Calculated properties

## rhombohedral KTlO2 in R-3m, H_O, 1 in 26
r2SCAN meta-GGA results
a-axis lattice constant: 3.467 Å
unit-cell parameter c: 18.29 Å
average bond length at the dopant site (3 nearest neighbors): 2.376 Å
per-atom volume change ΔV/V_0: 0.990 %

## hexagonal Y3Ni2CuAl3 in P-62m
r2SCAN meta-GGA results
a-axis lattice constant: 6.931 Å
unit-cell parameter c: 3.960 Å
calculated density: 5.329 g/cc
mean distance to the closest neighbouring atom: 2.701 Å
smallest interatomic separation: 2.571 Å

## orthorhombic Sc3FeC4 in Immm
r2SCAN meta-GGA results
a-axis lattice constant: 3.432 Å
unit-cell parameter b: 4.379 Å
unit-cell parameter c: 11.90 Å
calculated density: 4.432 g/cc
mean distance to the closest neighbouring atom: 1.874 Å
smallest interatomic separation: 1.460 Å
experiment: a = 3.369, b = 4.382, c = 12.096 Å (293 K, diffraction, on the paper's own axes)

## orthorhombic La2GaTe in Cmcm
r2SCAN meta-GGA results
a-axis lattice constant: 4.660 Å
unit-cell parameter b: 24.49 Å
unit-cell parameter c: 4.428 Å